First-principles data

We ran HSE12s on V5Pb (Cmmm) and found that its lowest ω_opt(Γ) (< 0 if imaginary) is 129.7 cm-1.

When F2 Te1 Th1 (Pmmn) (uniaxial strain ε = -1.6% along [001]) is calculated with Hartree-Fock (remark: without LO-TO splitting), the top zone-centre optical mode is 390 cm-1.

We ran GGA-PBEsol on cristobalite-type AlPO4 (I-4) (+0.75% uniaxial strain along [100]) and found that its strain energy per atom is -0.058 meV atom⁻¹ and its uniaxial stress σ (positive in tension) is 0.337 GPa.

We ran GGA-PBEsol on nickel monosilicide (Pmmn) (sheared by +1.5% between the [010] and [100] axes) and found that its lowest ω_opt(Γ) (< 0 if imaginary) is 179.8 cm-1.

We ran r²SCAN on wurtzite cadmium monosulfide (uniaxial strain ε = +1% along [11-20]) and found that its cell volume per atom is 25.5 Å³ per atom. Experiment gives unstrained CdS (P63mc) a volume of 25.12 Å³/atom (diffraction).

We ran GGA-PBEsol on ScGaN2 (Pmc21) (remark: doubtful) and found that its Ga-site bond length averaged over the 4 nearest neighbours is 1.968 angstrom.

We ran r²SCAN on Br4 Li2 Mg1 (Cmmm) (sheared by +2.25% between the [100] and [001] axes) (remark: without LO-TO splitting) and found that its top zone-centre optical mode is 341 cm-1.

We ran GGA-PBEsol on Rb2TlInO4 (P2/m) and found that its E_f is -1.31 eV per atom.

We ran GGA-PBEsol on Cu4 K4 S3 Se1 (Imm2) ((010) biaxial strain, ε = +1.2%) and found that its strain energy per atom is 2.936 meV atom⁻¹ and its mean in-plane stress σ∥ (positive = tensile) is 1.760 GPa.

When Mg4RhPd (P4/mmm) is calculated with SCAN+rVV10, the electronic DOS in a window of about ±0.2 eV centered on the Fermi energy is 0.342 states/eV per atom.

We ran AM05 on Ba1 Ni1 Si1 (P4/nmm) and found that its cell volume per atom is 26.1 Å³ per atom.

We ran PET-MAD-S 1.6 (machine-learned potential) on As1 Cd1 In1 S1 (R3m) and found that its lowest ω_opt(Γ) (< 0 if imaginary) is 40.45 cm-1.

When TiV2Ir (P42/mmc) is calculated with GGA-PBEsol, the lowest ω_opt(Γ) (< 0 if imaginary) is 133.6 cm-1, the basal-plane ρe-ph at 300 K is 28.70 μΩ cm, the c-axis electron-phonon resistivity at 300 K is 19.57 μΩ cm, the λe-ph is 0.358 and the average distance an electron travels between collisions at 300 K is 4.671 nm.

When Ca3 N1 Sb1 (P6_3/mmc) is calculated with GGA-PBEsol, the second-order elastic constant C13 is 8.99 GPa, the second-order elastic constant C33 is 120.8 GPa, the second-order elastic constant C44 is 7.37 GPa and the Poisson's ratio (Hill) is 0.287.

When trigonal elemental selenium (uniaxial strain ε = +2% along [0001]) is calculated with r2SCAN+D3(BJ), the lowest ω_opt(Γ) (< 0 if imaginary) is 107.2 cm-1, the directionally averaged lattice thermal conductivity κL at 300 K is 2.500 W m-1 K-1, the basal-plane (⊥ c) lattice thermal conductivity at T = 300 K is 1.009 W m-1 K-1, the lattice thermal conductivity κL along c at 300 K is 5.482 W m-1 K-1 and the mean κ_lat of the monoisotopic crystal at T = 300 K is 2.551 W m-1 K-1. As measured, unstrained Se (P3121) has a thermal conductivity of 4.52 W/(m K) (along c, 300 K, compiled reference value). As measured, unstrained Se (gray, P3121) has a thermal conductivity of 1.31 W/(m K) (in the basal plane, 300 K). As measured, unstrained Se (hexagonal, P3121) has a thermal conductivity of 0.02 W/(cm K) (300 K).

We ran HSE on Si2 Sn1 (C2/m) (keeping the GeSi2 lattice) and found that its computed VBM–CBM gap is 0.48 eV.

When Li2 Ru1 Sc3 (P4/mmm) is calculated with HSE (remark: doubtful), the net spin moment is 0.12 μB per atom.

We ran PET-OMat-S (machine-learned potential) on CrSnGe (I4mm) and found that its cell volume per atom is 16.5 Å³ per atom.

When Ba1 O1 Sn1 Sr2 (P4/mmm) is calculated with MS0, the computed VBM–CBM gap is 0.00 eV.

We ran DFT-LDA on Hf1 Ni6 Sb1 (P4/mmm) and found that its E_f is -0.39 eV per atom.

When Cd2SSe (P3m1) is calculated with optB86b-vdW, the cell volume per atom is 27.2 Å³ per atom.

When Al2CO (P-4m2) (+2% biaxial strain in the (001) plane, other dimensions held) is calculated with r²SCAN, the average nearest-neighbour interatomic distance is 1.951 angstrom, the shortest O nearest-neighbour distance is 1.987 angstrom and the longest O bond length in the first coordination shell is 1.987 angstrom.

We ran HSE on SrLuAuSTe2 (Cmcm) and found that its computed lowest direct band-gap energy E_dir is 1.588 eV.

We ran GGA-PBEsol on Ge1 In2 Mg1 N4 (I-42m) ((100) biaxial strain, ε = -0.5%) (remark: without LO-TO splitting) and found that its top zone-centre optical mode is 681 cm-1.

When Zn2InGa (P4/mmm) is calculated with HSE, the cell volume per atom is 18.8 Å³ per atom.

We ran HSE on C2 Mo2 Ta1 V1 (Cm) (keeping the Ti2TaVC2 lattice) and found that its computed VBM–CBM gap is 0.00 eV.

When Cd3 Mg1 S4 (P3m1) is calculated with PET-OMAD-S+D3(BJ) (machine-learned potential), the cell volume per atom is 23.5 Å³ per atom.

When Hg1 Pb1 Se2 (P-4m2) is calculated with HSE, the mixing enthalpy with respect to F-43m HgSe and F-43m PbSe is 38.57 meV atom⁻¹.

When Na1 O4 Rb1 Se1 (I-4) is calculated with GGA-PBEsol, the computed lowest direct band-gap energy E_dir is 3.920 eV.

We ran MACE-MPA-0+D3(BJ) (machine-learned potential) on Cd1 Hf1 N2 (I-42d) and found that its E_f is -0.86 eV per atom.

When Ga1 Ni2 Sc3 (P4/mmm) is calculated with AM05+SOC, the computed VBM–CBM gap is 0.00 eV.

We ran r²SCAN on cubic boron monophosphide and found that its directionally averaged lattice thermal conductivity κL at 300 K is 471.9 W m-1 K-1 and its mean κ_lat of the monoisotopic crystal at T = 300 K is 524.9 W m-1 K-1. Measurements on it find a thermal conductivity of 540 W/(m K).